First-principles data

As2 Ga3 P1 [Immm, no. 71], keeping the In3PAs2 lattice
functional: r2SCAN+D4
calculated E_gap: 0.00 eV

C12H8AgN5O3 [C2, no. 5], at 3 GPa
functional: LDA
calculated E_gap: 1.25 eV

ordered Cd0.75Hg0.25S [Pmm2, no. 25]
functional: HSE06
calculated E_gap: 1.62 eV

Ca1 Cu2 Si1 Te4 [I-42m, no. 121]
functional: PBEsol
calculated E_gap: 0.80 eV

WSe2 [P-6m2]
functional: rev-vdW-DF2
calculated E_gap: 1.27 eV
measured: WSe2 (P-6m2): optical gap = 1.66 eV (film, 1 layer, 300 K, micro-photoluminescence)

Cd1 Cu2 Se2 Si1 Te2 [Fmm2, no. 42], -2.25% isotropic strain within the (100) plane
functional: rev-vdW-DF2
calculated E_gap: 0.24 eV

C4 Ga4 Si1 [P6_3mc, no. 186]
functional: PBEsol
calculated E_gap: 0.72 eV

Bi1 S3 Sb1 [C2/m, no. 12]
functional: HSE06
calculated E_gap: 0.00 eV